According to r²SCAN, Li1 Lu2 Pt1 (Fm3̄m) (keeping the LiSc₂Pt lattice) has an average nearest-neighbor distance ⟨dNN⟩ of 2.852 Å and an average distance from the Lu site to its 8 nearest neighbors of 2.852 Å.
According to GGA-PBE, ZrSe2 (P42/nmc) has an atomic volume of 24.3 Å3/atom.
At the PET-MAD-S 1.6+D3(BJ) (machine-learned potential) level, cubic gallium antimonide shows a G_Hill of 28.93 GPa, a polycrystalline Young's modulus (Hill) of 73.05 GPa, a C11 of 77.04 GPa, a C12 of 38.43 GPa, a C44 of 37.93 GPa and a νH of 0.263. Experiment gives it a shear modulus of 34.2 GPa (isotropic average of measured elastic constants), a Young's modulus of 76 GPa (cubic, 298 K), a C11 of 88.39 GPa (298 K, ultrasonic wave velocities), a C12 of 40.4 GPa (single crystal, 298 K, adiabatic), a C44 of 43.3 GPa (cubic, 298 K) and a Poisson's ratio of 0.248 (isotropic average of measured elastic constants).
At the GGA-PBEsol level, Hf2 Si4 Ti1 Zr1 (Pmmm) shows a formation energy from the elements of -0.56 eV/atom.
At the MACE-MPA-0 (machine-learned potential) level, Ba2 Fe1 O6 Sn1 (P4/mmm) shows a lowest zone-center optical phonon frequency (negative if imaginary) of 89.02 cm^-1.
At the r²SCAN level, L12 trinickel silicide shows a mean carrier speed at the Fermi energy of 1.731 10⁵ m/s.
At the GGA-PBE level, 21R-SiC (R3m) (-0.75% uniaxial strain along [0001]) shows an atomic volume of 10.4 Å3/atom. Measurements on unstrained SiC (P3m1) find a volume of 10.35 Å³/atom (diffraction).
At the GGA-PBEsol level, cubic VFeSb (keeping the NbFeSb lattice) shows a hole effective mass (harmonic mean over directions) of 1.137 m0, a G_Hill of 45.76 GPa, a polycrystalline Young's modulus (Hill) of 121.5 GPa, a C11 of 223.7 GPa and a C12 of 64.85 GPa.
According to MACE-MPA-0 (machine-learned potential), Co3 Ni3 Pd1 Zn1 (P4mm) has an atomic volume of 11.9 Å3/atom.
At the GGA-PBE level, H1 Li1 O1 (Pmc2₁) shows a calculated lowest direct bandgap of 4.576 eV.
At the PET-OMAD-S+D3(BJ) (machine-learned potential) level, Cd2 Cl1 I3 (R3̄m) (remark: without LO-TO splitting) shows a highest Γ-point phonon frequency of 182 cm^-1.
According to GGA-PBE, Cd3SSe2 (Immm) has an atomic volume of 22.6 Å3/atom.
At the revPBE level, Cr3 Si4 Ta1 (R3) (under uniaxial strain of +3% in the [0001] direction) shows an atomic volume of 13.5 Å3/atom.
At the rev-vdW-DF2 level, W2Mo2SeS7 (Cm) (remark: doubtful: it includes the strain energy of another functional's geometry) shows a formation energy from the elements of -0.94 eV/atom.
According to LDA, Co1 Cu1 (P3̄m1) has a magnetic moment per atom of 0.78 μ_B/atom.
According to LDA, CoNi3Si8 (R-3m) (+1% uniaxial strain along [100]) has a cell parameter a of 3.795 Å, a c-axis length of 36.83 Å, a ρ_calc of 5.024 g/cm³, an average nearest-neighbor distance ⟨dNN⟩ of 2.287 Å, a minimum distance from Si to its nearest neighbors of 2.252 Å and a longest Si–neighbour distance in the first coordination sphere of 2.676 Å.
According to GGA-PBE, rock-salt indium nitride has an atomic volume of 13.1 Å3/atom. In experiments on InN (P63mc), the volume is 15.39 Å³/atom (diffraction).
At the PET-OMAD-S (machine-learned potential) level, CaMg14Zr (P-6m2) shows a formation energy from the elements of 0.03 eV/atom.
According to GGA-PBEsol, Co1 Ni1 Si1 (F4̄3m) has a ρ_calc of 6.574 g/cm³, an average nearest-neighbor distance ⟨dNN⟩ of 2.286 Å, a cell parameter a of 5.280 Å and an average distance from the Ni site to its 4 nearest neighbors of 2.286 Å.
At the LDA level, Al3 Ga1 N4 (P3m1) (remark: without LO-TO splitting) shows a highest Γ-point phonon frequency of 824 cm^-1.
At the mBJ level, PbAl2HfO6 (I-42m) shows a calculated energy gap of 3.53 eV.
At the HSE06@PBE level, Ba8NBi4F (C2/m) (+1% uniaxial strain along [001]) (remark: doubtful: the step to a band edge, which was taken from another method's bands, may not hold here) shows a calculated energy gap of 1.07 eV.
At the PET-OMAD-S (machine-learned potential) level, Ge2 Si2 Ti1 V1 (F222) (under uniaxial strain of -0.8% in the [100] direction) shows an energy relative to the unstrained structure of 0.720 meV atom⁻¹ and a uniaxial stress (+ tensile, − compressive) of -2.123 GPa.
According to GGA-PBEsol, Al2 Cr1 N3 (Pmmn) (remark: not the ground state) has a ρ_calc of 4.888 g/cm³, an average nearest-neighbor distance ⟨dNN⟩ of 2.014 Å, a cell parameter a of 2.863 Å, a unit cell dimension b of 4.060 Å, a c-axis length of 8.651 Å and an average distance from the Cr site to its 6 nearest neighbors of 2.055 Å.
According to GGA-PBE, wurtzite aluminum nitride (P6₃mc) has a lowest zone-center optical phonon frequency (negative if imaginary) of 237.3 cm^-1, an average ε∞ of 4.542, a n∞ (orientational average) of 2.131 and an extraordinary minus ordinary refractive index of 0.051. Experiment gives it an electronic permittivity of 4.6 and a refractive index of 2.15 (at 413.3 nm).
According to LDA, Au4 Cu3 Pd1 Sn4 (C2/m) (under uniaxial strain of +0.8% in the [010] direction) has an electronic density of states near the Fermi level (within about 0.4 eV) of 0.315 states/eV per atom, an energy relative to the unstrained structure of 0.463 meV atom⁻¹ and a uniaxial stress (+ tensile, − compressive) of 0.997 GPa.
At the vdW-DF2 level, Ge3 Ni3 Pt1 Si1 (Pm) shows a formation energy from the elements of -0.14 eV/atom.
At the GGA-PBEsol level, Ti4C3 (R3m) (+1% uniaxial strain along [0001]) shows an atomic volume of 11.4 Å3/atom.
At the MACE-MPA-0 (machine-learned potential) level, Ag3 As2 Ca3 P1 (P6̄) (biaxially strained by -1.2% in the (0001) plane) shows an atomic volume of 21.1 Å3/atom.
According to HSE06@PBE, Mo1 O6 W1 (P2₁) (under uniaxial strain of +1.5% in the [100] direction) (remark: doubtful: the cells may differ in a second way, such as a distortion that only some of them made, so their differences needn't come from the stated change) has a calculated lowest direct bandgap of 3.030 eV.
At the MEAM (force field) level, TiAl2 (Cmmm) (+1.2% uniaxial strain along [100]) (remark: without LO-TO splitting) shows a highest Γ-point phonon frequency of 373 cm^-1.
According to MACE-MPA-0 (machine-learned potential), N2 O1 Ti2 (I4/mmm) has a G_Hill of 38.40 GPa, a polycrystalline Young's modulus (Hill) of 106.0 GPa, a νH of 0.381, a longitudinal wave speed cL in a polycrystal of 7.889 km/s, a vt (polycrystal) of 3.461 km/s and a Debye temperature from elastic wave velocities of 477.3 K.